DFT results

CaAl2S4 (calcium thioaluminate) [I422]
functional: TASK
remark: doubtful
hole effective mass (harmonic mean over directions): 1.139 m_0

Be3Hg2S3Te2 [I-4m2]
functional: DFT-HSE06
D_calc: 5.974 g/cm^3
average nearest-neighbor distance: 2.353 Å
unit cell dimension a: 3.880 Å
unit cell dimension c: 28.79 Å
average distance from the Be site to its 4 nearest neighbors: 2.281 Å

AgC2N3 [Pnma], -2.4% biaxial strain in the (100) plane
functional: DFT-r2SCAN
V/N: 14.1 A^3/atom
measured: unstrained AgC2N3 (Pnma): volume = 14.53 Å³/atom (diffraction)

CdZn5O6 [P3m1]
functional: MACE-MPA-0 (machine-learned potential)
V/N: 13.1 A^3/atom

Mn3Ge [P6_3/mmc], [1-100] axis strained uniaxially by +1.6%
functional: DFT-r2SCAN
density of states N(E) averaged over approximately EF ± 0.2 eV: 0.613 states/eV per atom
spin polarization ratio near the Fermi energy: -1.42 %
largest on-site spin moment: 2.396 μB
measured: unstrained Mn3Ge (hexagonal, P63/mmc): ordered moment = 2 μB (for Mn, neutron diffraction)

Cu2InAlO4 [P2/m], +0.5% biaxial strain in the (100) plane
functional: r2SCAN+D4
me*: 0.57 m_0

ordered Mo0.5W0.5Pt2 [C2/m], under biaxial strain of -1.6% in the (100) plane
functional: DFT-PBEsol
calculated band gap: 0.00 eV

RhMn3Ag2 [Pm]
functional: GAM
density of states N(E) averaged over approximately EF ± 0.2 eV: 0.651 states/eV per atom
spin polarization ratio near the Fermi energy: -21.10 %
largest on-site spin moment: 3.980 μB